First-principles data

Hf4ZrN5 [R-3m], +0.5% uniaxial strain along [11-20]
functional: DFT-PBEsol
c lattice constant: 39.05 Å
mass density: 12.70 g cm⁻³
avg. NN distance rNN: 2.240 Å
shortest Hf–neighbor distance in the first coordination shell: 2.220 Å
longest Hf bond length in the first coordination shell: 2.256 Å
average transverse strain: -0.151 %

Na2SnHfO4 [Cm]
functional: rev-vdW-DF2
average electron effective mass: 0.43 m_e

cubic Ca1 Ga2 Li1 [F-43m], at the lattice parameters of LiCaPb2
functional: DFT-PBE
theoretical bandgap energy: 0.00 eV

hexagonal Al2 B1 N3 [P6_3mc]
functional: DFT (LDA)
average electron effective mass: 0.50 m_e

trigonal Co1 Cu1 Pt1 [P3m1]
functional: MACE-MPA-0 (machine-learned potential)
bulk modulus K: 184 GPa

monoclinic Br4 Ge1 Pb1 [C2/m]
functional: DFT-PBE
remark: doubtful
hole effective mass (harmonic mean over directions): 1.417 m_e

Cr3Si [Pm-3n], +1% biaxial strain in the (110) plane
functional: DFT (r2SCAN)
mass density: 6.742 g cm⁻³
avg. NN distance rNN: 2.307 Å
shortest Cr–neighbor distance in the first coordination shell: 2.240 Å
longest Cr bond length in the first coordination shell: 2.765 Å
perpendicular strain ε⊥ along the (110) normal: -0.643 %
observed: unstrained Cr3Si (A15, Pm-3n): density = 6430 kg/m³

SnSiO4 [P21]
functional: DFT-PBEsol
V/N: 14.7 Å3/atom

tetragonal perovskite KNbO3, +0.75% equibiaxial strain in (001)
functional: MACE-MPA-0 (machine-learned potential)
V/N: 13.8 Å3/atom
observed: unstrained KNbO3 (P4mm): volume = 12.98 Å³/atom (diffraction)

antifluorite Na2Te, +2.4% strain along [111], no Poisson relaxation
functional: PW91
softest optical mode frequency at q = 0 (negative if unstable): 119.3 cm^-1
one-third of the trace of the high-frequency dielectric tensor: 4.276

PbSi5N8 [Pm]
functional: GFN1-xTB (tight binding)
remark: doubtful
hole effective mass (harmonic mean over directions): 2.061 m_e

rock-salt ScP [Fm-3m]
functional: DFT-PBEsol
V/N: 18.1 Å3/atom
observed: volume = 18.74 Å³/atom (diffraction)

orthorhombic S4 Sn1 Ti1 [Imma]
functional: MACE-MPA-0 (machine-learned potential)
softest optical mode frequency at q = 0 (negative if unstable): -54.72 cm^-1

Ta2ZrCN2 [Cm]
functional: DFT-PBE
V/N: 12.4 Å3/atom

HfSnW2N4O4 [Cm]
functional: PET-OMat-S (machine-learned potential)
remark: without LO-TO splitting
highest Γ-point phonon frequency: 903 cm^-1

monoclinic Ge1 Ir1 Ni1 Si1 [Pm], ε_biax = -2.25% in the (001) plane, all other strains zero
functional: rev-vdW-DF2
theoretical bandgap energy: 0.00 eV